Simulation summary

Experimentally, CdS (hexagonal, P63mc) has a bulk modulus of 59 GPa (293 K, polycrystal average from single-crystal data). PBEsol predicts that CdS [P63mc] has a K_0 of 62 GPa.
In the lab, MgSe (Fm-3m) shows a bulk modulus of 62.8 GPa (powder, energy-dispersive X-ray diffraction under pressure). PBEsol gives B1 MgSe a K_0 of 66 GPa.
PET-OMAD-S (machine-learned potential) gives Li2PtAl [F-43m] a K_0 of 87 GPa.
PET-OMAD-S (machine-learned potential) predicts that SiSe₂ [P4₁2₁2, tetragonal] has a K_0 of 18 GPa.